First-principles data

HfSi3C4 [P-43m], Imm2 ordered phase, 50% dissimilar pairs by evGW0@r²SCAN → median energy of optical excitations 6.123 eV
1T-titanium disulfide by PET-OMat-S (machine-learned potential) (remark: doubtful: it includes the strain energy of another functional's geometry) → formation energy per atom -1.28 eV per atom [experiment: formation enthalpy -407 kJ/mol (powder, thermochemical tables of Kubaschewski et al.)]
Au2SnSb [P-6m2] by r2SCAN meta-GGA → formation energy per atom -0.08 eV per atom
Hg2Zn5S7 [I-4m2] by HSE06 hybrid DFT → C33 96.10 GPa, C44 38.55 GPa, ν_VRH 0.323, polycrystalline longitudinal sound velocity 4.534 km/s, polycrystalline shear wave velocity 2.321 km/s, Debye temperature from elastic constants 278.2 K